Computed values

## RuCuAl2 [P4/mmm]
DFT-LDA results
density of states within about 0.2 eV of the Fermi level: 0.299 states/eV per atom
mean Fermi velocity: 6.678 10⁵ m/s

## InAl5As6 [P3m1], +3.6% [1-100]/[11-20] shear strain
DFT-LDA results
hole mass (harmonic mean over directions): 0.216 m_e

## ZrHf2S4Se2 [P3m1], (0001) plane strained biaxially by +0.5%
PET-MAD-S 1.6+D3(BJ) (machine-learned potential) results
energy relative to the unstrained cell: 0.579 meV/atom
mean in-plane stress, positive in tension: 0.759 GPa

## K2TaNbO6 [P4/mmm], +1.5% shear strain between [110] and [001]
DFT (PBE) results
remark: doubtful
mean electron effective mass: 0.39 electron masses

## TiWO5 [Pmn2_1], +6.75% [010]/[001] shear strain
DFT (PBEsol) results
calculated smallest direct gap: 1.405 eV

## MgZnO2 [P-4m2], at 5 gigapascals
rigid-ion Morse (force field) results
volume: 11 Å³ per atom

## empressite (AgTe), (001) plane strained biaxially by -3.6%
PET-OMAD-S+D3(BJ) (machine-learned potential) results
remark: doubtful: it relaxed to a cell whose proportions differ from the given one's by over 8%
volume: 23 Å³ per atom
expt.: unstrained AgTe (Pnma): volume 25.74 Å³/atom (diffraction)

## zinc-blende SiSn
GFN1-xTB (tight binding) results
volume: 27 Å³ per atom

## GeHf2O6 [C2]
MACE-MPA-0 (machine-learned potential) results
lowest optical phonon at the zone centre (negative if imaginary): 82.51 cm⁻¹

## SiGe9 [Imm2]
PET-OMat-S (machine-learned potential) results
lowest optical phonon at the zone centre (negative if imaginary): 66.08 cm⁻¹

## PbGeSi14 [P-42m]
GFN1-xTB (tight binding) results
remark: without LO-TO splitting
highest zone-center phonon frequency: 440 cm⁻¹

## In4PN3 [P-43m]
DFT (PBEsol) results
formation energy: 0.1 eV per atom

## rock-salt cadmium(II) telluride [Fm-3m]
DFT (PBEsol) results
density: 7.435 g/cm³
lattice constant a: 5.985 Å
mean distance from the Cd site to its 6 nearest neighbours: 2.993 Å
expt.: CdTe (F-43m): density 5.86 g/cm³ (300 K)

## zinc-blende GaSb [F-43m], -0.75% biaxial strain in the (110) plane
DFT (PBEsol) results
volume: 29 Å³ per atom

## 4H-elemental silicon
SevenNet-0 (machine-learned potential) results
volume: 20 Å³ per atom
expt.: Si (Fd-3m): volume 20.02 Å³/atom (diffraction)

## GaAlPSb [Pmm2]
DFT (PBE) results
hole mass (harmonic mean over directions): 0.160 m_e

## sodium iridate (Na2IrO3) [C2/m]
HSEsol results
net magnetic moment: 0.2 μB per atom

## CdHgIn2Al2O8 [Pm], -1.6% biaxial strain in the (001) plane
PET-OMAD-S (machine-learned potential) results
volume: 12 Å³ per atom

## RuIrNi2Al5 [Pmm2]
DFT (PBEsol) results
density of states within about 0.2 eV of the Fermi level: 0.732 states/eV per atom
spin polarisation near the Fermi level: -17.47 %
largest spin moment on one atom: 0.730 μB

## PtNi7Si8 [Cm], +3% uniaxial strain along [010]
r2SCAN+rVV10 results
density of states within about 0.4 eV of the Fermi level: 0.267 states/eV per atom
uniaxial stress, positive in tension: 2.693 GPa

## Mn6AgGe4 [R-3m]
DFT (PBE) results
net magnetic moment: 1.3 μB per atom

## AlGaMgSe4 [R3m]
DFT (PBEsol) results
remark: doubtful: it includes the strain energy of another functional's geometry
formation energy: -0.7 eV per atom

## TlScTe2 [R-3m]
TPSS results
remark: doubtful: the gap is so narrow that the bands may be crossed or inverted
calculated band gap: 0.1 eV

## SrAl2ZrO6 [P4/mmm]
DFT (PBE) results
elastic constant C13: 106.4 GPa
elastic constant C33: 345.9 GPa
elastic constant C44: 142.2 GPa

## HfTiO4 [I41/amd], on the lattice of HfSiO4
DFT (PBEsol) results
static dielectric constant: 26
expt.: unstrained HfTiO4 (Pbcn): static permittivity 33.3 (ceramic, quenched (high) form)

## hafnium zirconate (HfZrO4) [Pc], biaxially strained by -2.4% in the (001) plane, cell otherwise fixed
HSE06@PBE results
calculated smallest direct gap: 6.253 eV

## Na2OsBr6 [Fm-3m]
DFT (PBEsol) results
density: 4.699 g/cm³
mean distance to the nearest neighbour: 2.705 Å
lattice constant a: 10.04 Å
mean distance from the Na site to its 12 nearest neighbours: 3.550 Å

## AuInSn2 [P4mm]
DFT (PBEsol) results
remark: doubtful: the k-mesh, or the interpolation on it, may be too coarse
density of states within about 0.2 eV of the Fermi level: 0.463 states/eV per atom
mean Fermi velocity: 8.027 10⁵ m/s

## bct Sn [I4/mmm]
r2SCAN+SOC results
density of states within about 0.2 eV of the Fermi level: 0.501 states/eV per atom
mean Fermi velocity: 15.94 10⁵ m/s

## SnWSe4 [P-6m2]
DFT-LDA results
lowest optical phonon at the zone centre (negative if imaginary): 25.44 cm⁻¹

## Rb2PdF6 [Fm-3m], (001) plane strained biaxially by -3%
HSE06@PBE results
calculated band gap: 4.4 eV

## hexagonal Mg2Ni
PET-OMAD-S (machine-learned potential) results
volume: 17 Å³ per atom
expt.: volume 17.25 Å³/atom (diffraction)